Computed values

| formula | space group | case | lab value | theory | remark | V/N [Å³/atom] |
|---|---|---|---|---|---|---|
| magnesium cadmium sulfide (MgCd₄S₅) | I4̄, #82 | - | - | PET-MAD-S 1.6 (machine-learned potential) | - | 25 |
| tungsten molybdenum oxide (W₂MoO₉) | Cmmm, #65 | (001) plane strained biaxially by +1% | - | DFT (PBEsol) | - | 15 |
| wurtzite InN | P63mc | -1.5% biaxial strain in the (0001) plane | unstrained InN (P63mc): volume = 15.39 Å³/atom (diffraction) | DFT (PBE) | - | 16 |
| Nd-Mn-Ga compound Nd₃Mn₄Ga₄ | I4̄3m, #217 | - | - | DFT (PBE) | - | 20 |
| CdI2 | R-3m | - | CdI2 (P3m1): volume = 35.47 Å³/atom (diffraction) | DFT (LDA) | - | 34 |
| barium zirconium sulfide (Ba₂ZrS₄) | I4/mmm, #139 | - | - | PET-OMAD-S (machine-learned potential) | - | 27 |
| lead zirconium oxide (Pb₃ZrO₅) | I4/mcm, #140 | - | - | DFT (PBEsol) | - | 16 |
| MnRhHg2 | Fm-3m | at 3 GPa | - | DFT (PBE) | doubtful | 17 |